Computed values

| Compound | Space group | System | Method | Remark | Result | experimental value |
|---|---|---|---|---|---|---|
| Ca2Zn3Ge | Pmc21, orthorhombic | (110) slab, 7.6 Å slab | HSE06 | - | work function φ 4.2 eV | - |
| Rb2Li4Ac2Bi3Sb | Cm, monoclinic | - | r²SCAN | - | formation energy per atom -0.9 eV atom⁻¹ | - |
| LaYCu4O8 | I-4, tetragonal | - | r²SCAN | - | formation energy per atom -1.9 eV atom⁻¹ | - |
| Tl2PdBr4 | P4/mmm | neutral Tl vacancy, 28-atom cell, from the pure elements | MACE-MPA-0 (machine-learned potential) | - | formation energy 1.6 eV | - |
| TiS2 (titanium disulfide) | C2/m, monoclinic | sheet, thickness 1 layer | r2SCAN+D3(BJ) | - | EA 5.8 eV | - |
| Mg2Ga2S2Se3 | P-3m1, trigonal | sheet, thickness 1 layer | r2SCAN+D3(BJ) | - | energy of cleavage 0.3 J m-2 | - |
| RbTl2F7 | Cmmm | - | GGA-PBEsol | - | formation energy per atom -2.1 eV atom⁻¹ | - |
| YPt6Ga | P4/mmm | neutral Pt vacancy (next to 8 Pt and 4 Y), 32-atom cell, from the pure elements | GGA-PBEsol | - | formation energy 1.7 eV | - |
| Zr8Au | I4/mmm, tetragonal | (100) slab, 9.5 Å slab | r²SCAN | - | average nearest-neighbour interatomic distance 2.975 Å; height difference between the highest and lowest nuclei in the film 7.811 Å; shortest nearest-neighbor distance 2.767 Å | - |
| Ba2NiOsO6 | Fm-3m | La substituting for Ba, 1 in 8 | MS1 | doubtful: it includes the strain energy of another functional's geometry | substitutional energy -2.0 eV | - |
| CrTaC2 | P4/mmm | (110) surface, 10.8 Å film | r²SCAN | - | net magnetization 0.6 μB/atom | - |
| TiRuFeGe | F-43m, cubic | - | GGA-PBEsol | - | minimum optical phonon frequency ω_min at the Γ point (imaginary modes negative) 225.1 cm^-1 | - |
| MnPdTe4 | - | (010) film, ~8 Å slab cut parallel to the {11-20} planes of the hexagonal parent structure | r²SCAN | - | net magnetization 0.6 μB/atom | - |
| LuVO4 (lutetium orthovanadate) | Cmcm, orthorhombic | Ta(V), 1 in every 6 substituted | HISS | - | calculated largest Eg near the Fermi energy 5.683 eV; calculated ε(lowest unoccupied) − ε(highest occupied) 5.683 eV | LuVO4 (I41/amd): optical gap 3.76 eV (at an unstated temperature, by optical absorption, on a single crystal) |
| InBiS2 | C2/m, monoclinic | (010) slab, 5.6 Å slab | GGA-PBEsol | - | IP 5.2 eV | - |
| Rb2Ga2Se3S | P1 | - | r²SCAN | - | volume 31 Å3/atom | - |
| Sc2TiB6 | P6/mmm | - | GGA-PBEsol | - | volume 9 Å3/atom | - |
| Y3Sc4N7 | Imm2, orthorhombic | Si(N) (site 3 of 7), 1 in every 14 substituted | HSE06 | doubtful: it includes the strain energy of another functional's geometry | substitutional energy 6.3 eV | - |
| Ga5Ge | Cmmm, orthorhombic | - | HSE06 | - | electronic density of states near the Fermi level (within about 0.2 eV) 0.321 states/eV per atom | - |
| BeCN2 | I-42d, tetragonal | - | HSE06 | - | calculated largest Eg near the Fermi energy 5.887 eV; calculated ε(lowest unoccupied) − ε(highest occupied) 5.887 eV | - |
| ScIn3N4 | R3m, rhombohedral | S(N) (site 2 of 4), 1 in every 16 substituted | r²SCAN | - | unit-cell parameter a 3.563 Å; length of lattice vector c 34.80 Å; average bond length at the dopant site (4 nearest neighbors) 2.466 Å; change in average atomic volume 3.776 % | - |
| Sc6AgTe2 | P-62m, hexagonal | (10-10) slab, 13.5 Å slab | HSE06 | - | calculated band gap 0.0 eV | - |
| YScPd4Sn2 | R-3m | (11-20) surface, 9.3 Å film | HSE06 | - | electronic density of states near the Fermi level (within about 0.2 eV) 0.464 states/eV per atom | - |
| NaLi3C2O6 | P-3m1, trigonal | - | r²SCAN | - | me* 0.80 m0 | - |
| post-perovskite magnesium metagermanate | Cmcm, orthorhombic | (110) slab, 5.4 Å slab | HISS+SOC | doubtful: it includes the strain energy of another functional's geometry | surface formation energy 1.3 J m-2 | - |
| Cs3BP2 | C2/c, monoclinic | (110) slab, 13.2 Å slab | HSE06 | - | EA 1.0 eV | - |
| W2S3Te | P2/m | - | rVV10 | doubtful | me* 0.58 m0 | - |
| Zr2WMo3 | R-3m, rhombohedral | - | r2SCAN+SOC | - | electronic density of states near the Fermi level (within about 0.4 eV) 0.550 states/eV per atom | - |
| YLuO3 | Cm, monoclinic | S(O) (site 7 of 9), 1 in every 18 substituted | r2SCAN+D3(BJ)-ATM | - | calculated largest Eg near the Fermi energy 4.042 eV; calculated ε(lowest unoccupied) − ε(highest occupied) 4.042 eV | - |
| NH4At | P-43m, cubic | (110) slab, 6.2 Å slab | SG4 | - | IP 4.9 eV | - |
| Ta2WMo8 | C2/m, monoclinic | - | HSE06 | - | electronic density of states near the Fermi level (within about 0.4 eV) 0.387 states/eV per atom | - |
| Ti12HfIn3 | Imm2, orthorhombic | - | SCAN+rVV10 | - | electronic density of states near the Fermi level (within about 0.4 eV) 1.150 states/eV per atom | - |